Q: What does LDA give for a sheet of 3R-MoS2 in R3m (3 layers)?
A: The calculated energy band gap is 1.0 eV.

Q: What does PBE+D3(BJ) give for a sheet of In2SeS in R3m (3 layers)?
A: The calculated energy band gap is 0.9 eV.

Q: What does r2SCAN give for a (11-20)-oriented surface of Ag2GaSn in P-6m2 (t_film = 6.5 Å)?
A: The calculated energy band gap is 0.0 eV.

Task: estimate the PBE result for a (110)-oriented surface of CaCl2 (calcium dichloride) in Fm-3m (t_film = 11.7 Å).
Answer: calculated energy band gap 4.5 eV
Measurements on bulk CaCl2 (Pnnm) find a band gap of 10.5 eV (single crystal, XPS and quantum yield).

Task: estimate the optB88-vdW result for FeMnV2 in P4/mmm.
Answer: calculated energy band gap 0.0 eV

Task: estimate the PBEsol result for the (110) surface of CsCl-type CsI in Pm-3m (15.9 Å film).
Answer: calculated energy band gap 3.5 eV
As measured, bulk CsI (Pm-3m) has a band gap of 6.2 eV.

Task: estimate the PBE result for the (110) surface of zinc-blende AlP in F-43m (5.8 Å film).
Answer: calculated energy band gap 0.4 eV
In the lab, bulk AlP (F-43m) shows a band gap of 2.5 eV (4 K, excitonic edge of the indirect gap).

Task: estimate the r2SCAN result for a (110)-oriented surface of chalcopyrite magnesium silicon diphosphide (t_film = 4.1 Å).
Answer: calculated energy band gap 1.7 eV
When bulk MgSiP2 (chalcopyrite, I-42d) is measured, the band gap is 2.34 eV (UV-vis-NIR transmittance).

Task: estimate the PW91 result for Hg3MgO3S in P3m1.
Answer: calculated energy band gap 0.0 eV

Task: estimate the PBE result for a (001)-oriented surface of clinosafflorite (cobalt diarsenide) (t_film = 8.0 Å).
Answer: calculated energy band gap 0.0 eV
In the lab, bulk CoAs2 (P21/c) shows a band gap of 0.35 eV (thermal gap, approximate).

Task: estimate the PBEsol result for the (100) surface of SrCu2O3 in Cmmm (5.9 Å film).
Answer: calculated energy band gap 0.0 eV

Task: estimate the PBE+D3(BJ) result for Hf2ZrS3Se3 in Cm.
Answer: calculated energy band gap 0.5 eV

Q: What does GLLB-SC give for a 2D slab of Ga6STe5?
A: The calculated energy band gap is 2.5 eV.

Task: estimate the PBEsol result for a (11-20)-oriented surface of AuCu3 in R-3m (t_film = 6.7 Å).
Answer: calculated energy band gap 0.0 eV
As measured, bulk AuCu3 (phase not stated) has a band gap of 0 eV (metallic, no gap).

Q: What does LDA give for a 2D slab of NbSe2 (niobium(IV) selenide) in R-3m (N = 4 layers)?
A: The calculated energy band gap is 0.0 eV.
In the lab, bulk NbSe2 (2H, P63/mmc) shows a band gap of 0 eV (a metal, no gap).

Q: What does PBE give for As3Ga2In2P in R3m?
A: The calculated energy band gap is 0.0 eV.